Simulation summary

zirconium nitride [P6_3/mmc, No. 194] by PET-OMat-S (machine-learned potential) (remark: without LO-TO splitting) => highest Γ-point phonon frequency 618 cm^-1
hexagonal InGaO3 [P63/mmc], +3% uniaxial strain along [0001] by DFT (PBE) => electron band mass 0.19 m0
Cd2SeSO6 [Pm, No. 6], on the lattice of Pb2SeSO6 by HSE06@PBE => calculated energy band gap 3.19 eV
CuAg2AuSn2 [P-3m1, No. 164] by DFT (LDA) => mean density of states in a window of roughly ±0.2 eV centred on EF 0.342 states/eV per atom
KLaZr2O6 [I-42m], +2.4% biaxial strain in the (001) plane by DFT (PBEsol) => calculated energy band gap 3.46 eV
ordered Si3.5Ge0.5C3 [R3m, No. 160] by r²SCAN+rVV10 => volume 12.0 Å³/atom
Ti4AlN3 [P6_3/mmc, No. 194], +3% uniaxial strain along [0001] by DFT (PBEsol) => lattice constant a 2.948 Å, unit cell dimension c 23.97 Å, mass density 4.794 g/cm3, mean NN distance 2.180 Å, shortest Al–neighbor distance in the first coordination shell 2.889 Å, longest Al bond length in the first coordination shell 2.948 Å; vs measured: unstrained Ti4AlN3 (413 MAX phase, P63/mmc): density 4.7 g/cm³; unstrained Ti4AlN3 (P63/mmc): a = 2.991, c = 23.396 Å (diffraction)
Cu2Mn2PAs [P4mm, No. 99] by DFT (LDA) => calculated energy band gap 0.00 eV
ordered Sn0.5Ge0.5O2 [P2/c, No. 13], -2% biaxial strain in the (001) plane by PET-MAD-S 1.6 (machine-learned potential) => elastic strain energy 10.40 meV per atom, average in-plane stress (tensile positive) -8.303 GPa
Ta3VS10 [P4mm, No. 99], on the lattice of Ta3NbS10 by DFT (PBE) => magnetic moment 0.08 μ_B/atom
Pb2HfTiO6 [Pmm2, No. 25], +2.4% biaxial strain in the (100) plane, other dimensions held by DFT (PBE) (remark: doubtful) => electron band mass 1.37 m0
InGaPAs [P3m1, No. 156] by DFT (PBEsol) => volume 24.0 Å³/atom
ordered Sn0.25Si0.75O2 [C2, No. 5] by SevenNet-0 (machine-learned potential) => volume 16.5 Å³/atom
TlGaTe2 [R-3m] by DFT (PBEsol) (remark: doubtful) => average vF 6.907 10⁵ m/s
W2MoO9 [P-3m1], -1.2% biaxial strain in the (11-20) plane by HSE06@PBE => calculated energy band gap 1.92 eV
HfTa2NbN4 [Cmmm, No. 65], at 3 GPa by WC => mean density of states in a window of roughly ±0.2 eV centred on EF 0.382 states/eV per atom